Calculated properties

- ordered Cd0.5Hg0.5Br2 (space group #12), sheet, 1L: PBE+D3(BJ) computed band gap 2.2 eV
- Be3Mn (space group Pm-3m): DFT-PBEsol magnetic moment 0.2 μB/atom
- ordered In0.2Ga0.4Al0.4As (space group #160): DFT-PBEsol lowest optical phonon at the zone centre (negative if imaginary) 37.83 cm⁻¹
- NbW2MoS8 (space group #156), neutral v(S) (site 8 of 8), 36-atom supercell: GFN1-xTB (tight binding) density of states within about 0.4 eV of the Fermi level 0.306 states/eV per atom
- Zr3CN2 (space group #164), neutral N(C), 36-atom supercell: DFT (LDA) density of states within about 0.4 eV of the Fermi level 0.274 states/eV per atom
- Pt3Se4S2 (space group #146), sheet, 1L: r2SCAN+D3(BJ)-ATM (remark: doubtful) electron affinity 4.2 eV
- MgZnO2 (space group R-3m), neutral O vacancy (next to 6 Zn), 32-atom cell: DFT-PBE mean outward shift of the defect site's first shell of neighbours -0.076 Å, largest shift of a host atom 0.475 Å
- beta-magnesium chloride (space group #164): MACE-MPA-0+D3(BJ) (machine-learned potential) volume 22 Å³/atom [experimental value: volume 22.68 Å³/atom (diffraction)]
- Ba2LiOsO6 (space group Fm-3m), (110) surface, 11.4 Å film: DFT-PBEsol density of states within about 0.2 eV of the Fermi level 0.510 states/eV per atom
- SnPtSSe3 (space group #6): vdW-DF-cx computed band gap 0.1 eV
- TiCoSi (010) surface (space group #62), 3.7 Å slab: DFT-PBEsol density of states within about 0.2 eV of the Fermi level 0.893 states/eV per atom
- TiCrCl6 (space group #146), sheet, 1L: DFT (LDA) work function 5.4 eV
- BiSbBr6 (space group C2): SevenNet-0+D3(BJ) (machine-learned potential) volume 34 Å³/atom
- Ti3Pb (0001) surface (space group #194), 4.7 Å slab: DFT (r2SCAN) work function 4.2 eV
- SnGe2 (space group #156), neutral v(Sn) (site 2 of 2), in the germanium-rich limit, using a cell of 24 atoms: DFT-PBEsol formation energy 1.9 eV
- ThGeTe (space group I4/mmm): DFT-PBEsol formation energy -1.0 eV/atom
- Si4C3Sn (space group #6): DFT (r2SCAN) density of states within about 0.4 eV of the Fermi level 0.225 states/eV per atom
- NaTl-type LiZn: DFT-PBE density of states within about 0.2 eV of the Fermi level 0.301 states/eV per atom, mean Fermi velocity 10.26 10⁵ m/s
- Ga4P3As (space group R-3m), Si substituting for As, 1 in 4: DFT-PBE lattice constant a 7.841 Å, lattice constant c 19.52 Å, mean distance from the doped site to its 4 nearest neighbours 2.386 Å, change in volume per atom -0.451 %
- ordered Cd0.5Hg0.5Se0.5Te0.5 (11-20) surface (space group #156), 4.5 Å slab: DFT (r2SCAN) (remark: doubtful: it includes the strain energy of another functional's geometry) surface energy 0.2 J/m2
- Ni2InSb (space group #31): PET-OMat-S (machine-learned potential) (remark: doubtful: it relaxed to a cell whose proportions differ from the given one's by over 8%) volume 17 Å³/atom
- PbSbO2Cl (space group Cmcm), (100) surface, 5.7 Å film: DFT-PBEsol electron affinity 4.5 eV
- Au2CuSn (110) surface (space group #99), 5.0 Å slab: DFT-PBE (remark: doubtful: it includes the strain energy of another functional's geometry) surface energy 0.7 J/m2
- ordered MnS0.5Se0.5 (11-20) surface (space group #156), 6.0 Å slab: vdW-DF2 (remark: not the ground state; doubtful: it includes the strain energy of another functional's geometry) surface energy 0.6 J/m2